[MS2] CdI2-type TiCl2 (P-3m1): calculated band gap = 1.27 eV
[r²SCAN0] TaCl3 (C2/m): calculated band gap = 2.31 eV
[revPBE] Fe2Ca3Si3O12 garnet: calculated band gap = 1.08 eV
[LC-ωPBE] KF (Fm-3m), on the r2SCAN structure: calculated band gap = 13.99 eV; vs observed: band gap 10.72 eV (NaCl structure)
[LC-ωPBE] Ruddlesden-Popper Zr2Ba3S7 (P42/mnm), on the r2SCAN+rVV10 structure: calculated band gap = 6.22 eV; vs observed: band gap 1.28 eV (single crystal, 295 K, photoluminescence peak)
[r²SCANh] skutterudite CoP3: calculated band gap = 0.24 eV; vs observed: band gap 0.43 eV (skutterudite, 298 K)
[G0W0@r²SCAN+U] elpasolite FeNaCs2Cl6, on the r2SCAN+U+rVV10 structure: calculated band gap = 4.31 eV; vs observed: optical gap 2.1 eV (roughly, at room temperature, by optical absorption and photoluminescence, on a single crystal)
[HSE06 hybrid DFT] Ba2ZnWO6 (Fm-3m), on the r2SCAN structure: calculated band gap = 4.50 eV
[PBE0] gamma-Ag2WO4 (Fd-3m), on the r2SCAN structure: calculated band gap = 4.04 eV; vs observed: band gap 3.21 eV (powder, diffuse reflectance)
[r²SCAN+rVV10] YCd4O10B3 (Cm): calculated band gap = 2.66 eV
[DD-RSH-CAM with spin-orbit coupling] ZrW2O8 (P213), on the r2SCAN structure: calculated band gap = 7.16 eV; vs observed: band gap 4.0 eV
[an optimally tuned hybrid with spin-orbit coupling] tetragonal TlS (I4/mcm), on the r2SCAN+rVV10 structure: calculated band gap = 1.09 eV; vs observed: band gap 0.9 eV
[revPBE+D3] phenakite-type BeLi2F4: calculated band gap = 8.03 eV
[PBE0] ZnErCsTe3 (Cmcm), on the r2SCAN+rVV10 structure (remark: 4f levels left out): calculated band gap = 2.73 eV; vs observed: band gap 2.12 eV (approximate value)
[HSE06 hybrid DFT] KYbSiS4 (P21), on the r2SCAN structure: calculated band gap = 2.02 eV; vs observed: KYbSiS4 (monoclinic): band gap 2.34 eV (single crystal)
[G0W0@HSE06] TaKO3 (Pm-3m), on the r2SCAN structure: calculated band gap = 4.26 eV; vs observed: band gap 3.5 eV (perovskite, approximate)
[optB88-vdW] GGG (Ga5Gd3O12): calculated band gap = 3.22 eV; vs observed: band gap 5.66 eV (single crystal, spectroscopic ellipsometry and transmittance)
[r²SCAN0] Sn2Ga2S5 (Pna21), on the r2SCAN structure: calculated band gap = 3.16 eV; vs observed: Sn2Ga2S5 (orthorhombic): band gap 2.02 eV
[HSE06 hybrid DFT] Pb5S2I6 (C2/m): calculated band gap = 2.56 eV; vs observed: optical gap 2.0 eV (single crystal, 298 K, approximate value, reflectance)
[DFT (PBEsol)] MgNaF3 (Pnma): calculated band gap = 6.87 eV
[GLLB-SC] elpasolite BiAgCs2Cl6, on the r2SCAN+rVV10 structure: calculated band gap = 3.21 eV; vs observed: optical gap 2.61 eV (UV-vis absorption)
[B3LYP] ZrSeS (P3m1) (remark: it relaxed far from the starting structure): calculated band gap = 2.02 eV; vs observed: ZrSeS (P-3m1): band gap 1.46 eV (single crystal, n-type, approximate)
[G0W0@r²SCAN, plus r²SCAN's shift by spin-orbit coupling] defect chalcopyrite In2CdTe4, on the r2SCAN+rVV10 structure: calculated band gap = 1.60 eV; vs observed: band gap 1.15 eV (indirect)
[B3LYP] Cu3KS2 (C2/m), on the r2SCAN structure: calculated band gap = 1.89 eV; vs observed: band gap 1.46 eV (powder, UV-vis absorption)